- GeF4 [I-43m]: r2SCAN+D3(BJ) (remark: doubtful: two programs disagree under rVV10) V/N 15 Å³ per atom; vs experimental value: volume = 16.50 Å³/atom (diffraction)
- Zr2InN [P63/mmc]: BEEF-vdW V/N 18 Å³ per atom
- Pt8NiPd [P4/m], -0.8% biaxial strain in the (001) plane: CHGNet 0.3.0 (machine-learned potential) V/N 15 Å³ per atom
- AlRu [P4/mmm]: SOGGA V/N 13 Å³ per atom; vs experimental value: AlRu (Pm-3m): volume = 13.39 Å³/atom (diffraction)
- ZnAuRhZr [I-4m2]: AM05 V/N 16 Å³ per atom
- PdTl2F3Br [Amm2]: DFT-PBEsol V/N 22 Å³ per atom
- MgRb2GeTe4 [I-42m], (100) biaxial strain, ε = -0.8%: DFT-r2SCAN V/N 35 Å³ per atom
- rock-salt ScP [Fm-3m]: DFT (LDA) V/N 18 Å³ per atom; vs experimental value: volume = 18.74 Å³/atom (diffraction)
- Pt3S2Se4 [Cm]: rVV10 V/N 21 Å³ per atom
- ScYSb [P4/nmm]: mBEEF V/N 26 Å³ per atom
- NbP2 [C2/m]: DFT-HSE06 V/N 16 Å³ per atom
- HgRb2Te [Fm-3m]: PET-OMat-S (machine-learned potential) V/N 42 Å³ per atom
- ZnMg2O3 [Immm]: PET-OMat-S (machine-learned potential) V/N 10 Å³ per atom
- PoTe3Cl4 [Cm]: rVV10 V/N 30 Å³ per atom
- PbZnAg2S4 [I-4], (001) biaxial strain, ε = -1.5%: DFT (LDA) V/N 22 Å³ per atom
- ramsdellite-type TiO2: DFT-HSE06 V/N 11 Å³ per atom; vs experimental value: volume = 11.43 Å³/atom (diffraction)
- NaSr2InI2Br4 [P1], at 2 GPa: DFT-HSE06 V/N 34 Å³ per atom
- Ga2Se2S [Cm], (100) biaxial strain, ε = -4.5%: r2SCAN+D3(BJ)-ATM V/N 21 Å³ per atom
- ordered Cd0.4Hg0.4Zn0.2S [R3m], (0001) biaxial strain, ε = +0.75%: DFT-HSE06 V/N 25 Å³ per atom
- NbMo3 [Immm]: PET-OMAD-S (machine-learned potential) V/N 16 Å³ per atom
- PdYLiGe [F-43m]: MS2 V/N 17 Å³ per atom
- In4PdNi [P4/mmm]: PET-OMat-S (machine-learned potential) V/N 21 Å³ per atom
- CaSrNCl [R-3m]: DFT-PBEsol V/N 20 Å³ per atom
- TiSiC2 [P6_3mc]: PET-OMAD-S+D3(BJ) (machine-learned potential) V/N 11 Å³ per atom
- PtPdIn [C2/m]: DFT-HSE06 V/N 17 Å³ per atom
- HfSc2N [Immm]: rev-vdW-DF2 V/N 18 Å³ per atom
- Zn2SnCdTe4 [I-4], uniaxially strained by -1.5% along [001]: vdW-DF2 V/N 38 Å³ per atom
- PdIn2 [Fm-3m]: DFT-HSE06 V/N 22 Å³ per atom
- ordered AuIn0.5Ga0.5SeTe [C2]: r2SCAN+rVV10 V/N 28 Å³ per atom
- wurtzite ZnTe: DFT-PBEsol V/N 28 Å³ per atom; vs experimental value: volume = 27.59 Å³/atom (diffraction)
- ordered Bi2S0.5Se1.5Te [R3m]: r2SCAN+D3(BJ) V/N 30 Å³ per atom
- Cu2SO [Fmmm]: DFT-HSE06 (remark: doubtful: it relaxed to a cell whose proportions differ from the given one's by over 8%) V/N 15 Å³ per atom